Formula; Symmetry; Case; Method; Remark; Result; experiment
gallium(III) iodide (GaI3); P6322; nonmagnetic calculation; r2SCAN+rVV10; -; atomic volume 38.6 Å^3/atom; GaI3 (P21/c): volume = 41.08 Å³/atom (diffraction)
Ag2Zn2O5; P42mc; -; r2SCAN; -; calculated lowest direct bandgap 0.49 eV; -
ScTi2N; Cmmm; (100) surface; r2SCAN; -; work function 3.74 eV; -
Sr4Sb2Te; I-42d; light: 638, lifetime: 1, gap: HSE06, bands: semilocal, shift: -0.15; a photovoltaic cell's simulation (drift-diffusion from r2SCAN+rVV10 and HSE06, with an input set by hand); with an input set by hand; "monochromatic cell efficiency η at 638 nm 45.7 %; open-circuit voltage under 638 nm laser illumination 1.14 V; short-circuit current per unit incident power under 638 nm laser illumination 502 mA/W; J–V curve fill factor at a laser wavelength of 638 nm 80 %"; -
AgBiRuO4; P1; -; r2SCAN+rVV10; -; "maximum local moment m_max 1.32 Bohr magnetons; magnetisation μ_0M 0.00 T; magnitude of the spin polarization at the Fermi level 0.00 %"; -
TaFe3Ir4Sb4; P-43m; -; r2SCAN; -; "modulus of rigidity (G) 47 GPa; E 128 GPa"; -
Fe5Si2B(110) surface; I4/mcm; -; r2SCAN; -; specific surface energy 2.19 J/m^2; -
Zn2Ti3O8; P-4; -; r2SCAN; -; calculated VBM–CBM gap 3.76 eV; -
BaFe2S4; P4/nbm; -; r2SCAN; the magnetic order is undecided; total magnetic moment per atom 0.00 μ_B/atom; -
La2MnGa10; I4/mmm; -; r2SCAN; -; ΔH_f -0.46 eV/atom; -
MnTa7Nb8S8; P4mm; -; vdW-DF3-opt2; -; atomic volume 16.6 Å^3/atom; -
Mg2PdPt; I4/mmm; -; revTPSS; -; total magnetic moment per atom 0.00 μ_B/atom; -
CaAlSn5; P-3m1; -; r2SCAN; -; calculated VBM–CBM gap 0.00 eV; -
HfFe(010) surface; Cmcm; -; r2SCAN; -; specific surface energy 1.69 J/m^2; -
FeAlGe2; R-3m; -; r2SCAN; -; "maximum local moment m_max 1.78 Bohr magnetons; magnetisation μ_0M 0.00 T; magnitude of the spin polarization at the Fermi level 0.00 %; lowest energy among non-FM spin configurations, referenced to FM -74 meV per magnetic atom"; -
Zr2Nb4Mn7; R-3m; -; PBEsol; -; "density 8.49 g/cm^3; decomposition energy ΔE_d (compound minus competing phases) 22 meV/atom; electronic density of states at the Fermi level N(E_F) 1.27 per eV per atom"; -
MnPdZn; P4/mmm; -; r2SCAN; -; atomic volume 14.4 Å^3/atom; -
FePd2Cu; P4/mmm; -; r2SCAN; -; "density 10.20 g/cm^3; decomposition energy ΔE_d (compound minus competing phases) 21 meV/atom; E_coh per atom 4.33 eV/atom; electronic density of states at the Fermi level N(E_F) 0.46 per eV per atom"; -
KLaV2O6; C2; -; r2SCAN+U; -; atomic volume 11.4 Å^3/atom; -
Ag2CuPO4; Cc; -; r2SCAN+rVV10; -; ΔH_f -1.26 eV/atom; -
Bi2Fe4O9; Pbam; -; HSE06; -; calculated VBM–CBM gap 3.59 eV; optical gap = 2.13 eV (mullite-type, powder, direct transition, calcined above 873 K, diffuse reflectance)
Li2CoO2; P42/nmc; -; r2SCAN+U; -; B_0 97 GPa; -
La2RuZn2Si3; Amm2; -; r2SCAN+rVV10; -; B_0 96 GPa; -
CuZrSbO5; Pc; -; r2SCAN+rVV10; -; "maximum local moment m_max 0.60 Bohr magnetons; magnetisation μ_0M 0.00 T; lowest energy among non-FM spin configurations, referenced to FM -46 meV per magnetic atom"; -